monoclinic Bi2S3Sb2SeTe2 (space group Pm)
functional: PBE+D3(BJ)
mean Se–neighbor distance (3 nearest neighbors): 2.861 angstrom
mean S–neighbor distance (3 nearest neighbors): 2.716 angstrom

Ga2AlAs2Sb (space group P3m1), (11-20) surface, 8.4 Å film
functional: HSE06 hybrid DFT
electron affinity χ: 3.77 eV

InGaPAs (space group P3m1), neutral As vacancy (next to 3 Ga and 1 In), 32-atom cell, from the pure elements
functional: SCAN
remark: doubtful: it includes the strain energy of another functional's geometry
E_f: 3.25 eV

orthorhombic O8Si3Ti (space group Immm), arsenic substituting for oxygen (site 2 of 3), on 1 of 24 sublattice sites
functional: DFT (PBEsol)
energy of substitution: 9.57 eV

GaAl4As4Sb (space group R3m)
functional: PET-MAD-S 1.6 (machine-learned potential)
remark: without LO-TO splitting
maximum zone-center phonon frequency (no LO-TO splitting): 380 cm-1

BaSbCl (space group Cc)
functional: HSE06 hybrid DFT
calculated minimum vertical band gap: 1.093 eV

monoclinic ordered Sn0.5Si0.5O2 (space group Pc)
functional: DFT (PBEsol)
hole effective mass m_h* harmonically averaged over directions: 3.361 m_e

CSiO4 (space group I41md), As substituting for O (1-fold site), 1 in 16
functional: DFT-LDA
remark: doubtful
net magnetic moment of the simulation cell (spin only): 0.490 μB
largest single-site spin moment (m_max): 0.214 μB

orthorhombic AlGa2N3 (space group Imm2), mercury substituting for gallium, on 1 of 10 sublattice sites
functional: r2SCAN meta-GGA
cell length a: 3.169 angstrom
b-axis lattice constant: 9.521 angstrom
lattice constant c: 4.514 angstrom
average distance from the dopant site to its 4 nearest neighbors: 2.218 angstrom
relative change in volume per atom: 2.746 %

2H-WSSe (space group P63mc), sheet, 3 layers
functional: HSE06 hybrid DFT
calculated energy gap: 0.85 eV
observed: WSSe (P3m1): optical gap 1.84 eV (film, 1 layer, photoluminescence band centre)

orthorhombic ordered CdS0.2Se0.8 (space group Imm2)
functional: r2SCAN meta-GGA
calculated minimum vertical band gap: 1.088 eV

tetradymite-type Sb2SeTe2 (space group R-3m), sheet, 2 layers
functional: PBE+D3(BJ)
ionization potential: 4.71 eV

monoclinic ordered GeS0.5Se0.5 (space group P2_1/m), nanosheet, 1 monolayer
functional: SCAN
electron affinity χ: 3.32 eV

Al3P2As (space group P3m1), (11-20) surface, 9.8 Å film
functional: DFT (PBEsol)
surface energy per unit area: 0.91 J m⁻²

AuBr3Cs perovskite (space group I4/mmm), neutral vacant gold site (4-fold site), 30-atom cell, μ_i = μ_i(pure element)
functional: revPBE+D3(BJ)
remark: doubtful: it includes the strain energy of another functional's geometry
E_f: 0.80 eV

half-Heusler ScNiSb (space group F-43m), (110) surface, 4.3 Å film
functional: DFT (PBEsol)
surface energy per unit area: 1.49 J m⁻²

monoclinic Ge2PbSe4Sn (space group Pm), chlorine substituting for selenium (site 4 of 4), +2.25% biaxial strain in the (001) plane (indexed on the ordered cell), 12.5% Cl doping
functional: PBE+rVV10L
calculated largest gap near E_F: 0.572 eV
calculated HOMO-LUMO gap: 0.000 eV

tetragonal N2Sr2Zn (space group I4/mmm), bismuth substituting for strontium, on 1 of 10 sublattice sites
functional: HSE06 hybrid DFT
calculated HOMO-LUMO gap: 0.752 eV
net magnetic moment of the simulation cell (spin only): 1 μB
largest single-site spin moment (m_max): 0.275 μB

trigonal lanthanum yttrium oxide (LaYO3) (space group P3m1), (11-20) facet, slab thickness = 7.6 Å
functional: PET-OMAD-S+D3(BJ) (machine-learned potential)
surface energy per unit area: 1.42 J m⁻²

TaC (space group P63mc)
functional: DFT-LDA
density of electronic states g(E) within roughly 0.4 eV on either side of the Fermi level: 0.361 states/eV per atom

(110) tetragonal AgAl2Cu surface (space group P4mm), slab thickness = 8.0 Å
functional: DFT-LDA
average nearest-neighbor distance: 2.588 angstrom
vertical distance between the film's topmost and bottommost nuclei: 6.193 angstrom
minimum interatomic distance: 2.407 angstrom

(11-20) hexagonal PtRu surface (space group P-6m2), slab thickness = 9.6 Å
functional: r2SCAN meta-GGA
average nearest-neighbor distance: 2.598 angstrom
vertical distance between the film's topmost and bottommost nuclei: 8.143 angstrom
minimum interatomic distance: 2.486 angstrom

trigonal N6Sc5Y (space group P-3m1), neutral vacant nitrogen site (site 3 of 3), 36-atom cell, μ_i = μ_i(pure element)
functional: MACE-MPA-0 (machine-learned potential)
E_f: 3.06 eV

tetragonal In6La (space group P4/nbm)
functional: DFT-LDA
calculated energy gap: 0.00 eV